{"compound": "CaClNSr", "space_group": "P-3m1", "method": "r2SCAN+rVV10+SOC", "V/N [A^3/atom]": 20.7}
{"compound": "Ga3NPSb", "space_group": "P3m1", "method": "DFT (PBEsol)", "V/N [A^3/atom]": 19.6}
{"compound": "N2W", "space_group": "Fd-3m", "system": "+2.4% biaxial strain in the (001) plane", "method": "DFT (r2SCAN)", "V/N [A^3/atom]": 26.1, "experimental value": "unstrained N2W (R-3m): volume = 13.18 Å³/atom (diffraction)"}
{"compound": "B3 OZn", "system": "-0.8% uniaxial strain along [110]", "method": "hybrid DFT (HSE06)", "V/N [A^3/atom]": 11.9, "experimental value": "unstrained OZn (P63mc): volume = 11.90 Å³/atom (298 K, diffraction)"}
{"compound": "W2Nb", "space_group": "Cmcm", "system": "+1.2% biaxial strain in the (100) plane", "method": "DFT (r2SCAN)", "V/N [A^3/atom]": 16.8}
{"compound": "ScBrI2", "space_group": "C2/m", "system": "at 3 GPa", "method": "r2SCAN+D3(BJ)", "V/N [A^3/atom]": 31.3}
{"compound": "AlB2-type B2Zr", "method": "DFT (PBEsol)", "V/N [A^3/atom]": 10.1, "experimental value": "volume = 10.18 Å³/atom (diffraction)"}
{"compound": "CPb5SiSn", "space_group": "I-4", "method": "DFT (PBEsol)", "V/N [A^3/atom]": 30.7}
{"compound": "Hg2SeTe3Zn2", "space_group": "P-4m2", "method": "Stillinger-Weber (force field)", "V/N [A^3/atom]": 29.4}
{"compound": "CS14", "space_group": "R-3m", "system": "at 3 GPa", "method": "r2SCAN+D3(BJ)", "V/N [A^3/atom]": 21.8, "experimental value": "CS14 (R-3m) at ambient pressure: volume = 25.30 Å³/atom (diffraction)"}
{"compound": "MgO3Zn2", "space_group": "P-3m1", "method": "rigid-ion Morse (force field)", "V/N [A^3/atom]": 9.2}
{"compound": "Au2ZnCl4", "space_group": "I-42m", "method": "DFT (PBEsol)", "V/N [A^3/atom]": 26.2}
{"compound": "Ti3AlC", "space_group": "Pm-3m", "method": "SCAN", "V/N [A^3/atom]": 14.5}
{"compound": "RbNaMgSe2", "space_group": "I-4m2", "method": "PBEsol+D3", "V/N [A^3/atom]": 28.2}
{"compound": "Fe3Li2NaO6", "space_group": "C2/m", "method": "hybrid DFT (HSE06)", "V/N [A^3/atom]": 9.7}
{"compound": "Se3SiTl2", "space_group": "P-1", "method": "DFT (r2SCAN)", "V/N [A^3/atom]": 30.0}
{"compound": "CsRbPb2STe2", "space_group": "Cm", "method": "DFT (PBEsol)", "V/N [A^3/atom]": 41.5}
{"compound": "Ca2GaPd3", "space_group": "R-3m", "method": "MS-B86bl", "V/N [A^3/atom]": 19.1}
{"compound": "ordered Mo0.375W0.625", "space_group": "Cmmm", "method": "HISS", "V/N [A^3/atom]": 15.6}
{"compound": "AlAs2Ga3P2", "space_group": "P3m1", "system": "at 4 GPa", "method": "DFT (r2SCAN)", "V/N [A^3/atom]": 20.6}
{"compound": "CuIn3La4", "space_group": "Pmm2", "system": "-0.5% uniaxial strain along [010]", "method": "HISS+SOC", "V/N [A^3/atom]": 31.4}
{"compound": "Cd3HgTe4", "space_group": "Pmm2", "method": "r2SCAN+rVV10", "V/N [A^3/atom]": 34.6}
{"compound": "C3Si4Sn3", "space_group": "R3m", "system": "+3% biaxial strain in the (0001) plane", "method": "HISS", "V/N [A^3/atom]": 18.3}
{"compound": "BaO2Zn", "space_group": "Cmcm", "system": "+2% biaxial strain in the (010) plane", "method": "AM05", "V/N [A^3/atom]": 15.7, "experimental value": "unstrained BaO2Zn (P3121): volume = 17.00 Å³/atom (diffraction)"}
{"compound": "AuBaGa2Zn", "space_group": "I-4m2", "method": "hybrid DFT (HSE06)", "V/N [A^3/atom]": 22.9}
{"compound": "CoFe4", "space_group": "C2/m", "method": "DFT (PBEsol)", "remark": "doubtful", "V/N [A^3/atom]": 10.1}
{"compound": "La2SbAs", "space_group": "P4/mmm", "method": "PET-OMAD-S (machine-learned potential)", "V/N [A^3/atom]": 31.5}
{"compound": "CoLi3O4", "space_group": "Cmmm", "method": "OFR2", "remark": "not the ground state", "V/N [A^3/atom]": 7.9}
{"compound": "AuSrZn", "space_group": "Imma", "method": "DFT (r2SCAN)", "V/N [A^3/atom]": 22.3}
{"compound": "LaMg2NbO6", "space_group": "R3", "method": "r2SCAN+rVV10", "V/N [A^3/atom]": 11.9}
{"compound": "TiRhAl5", "space_group": "P4/mmm", "method": "OFR2", "V/N [A^3/atom]": 15.8}
{"compound": "As4BiGa4In", "space_group": "Imm2", "method": "DFT-LDA", "V/N [A^3/atom]": 25.2}